LiBa4Mo2N7 (P2/c): theory against experiment

Volume. Calculations give 18.38 Å³/atom with r2SCAN meta-GGA. Measurements give 18.27 Å³/atom (diffraction).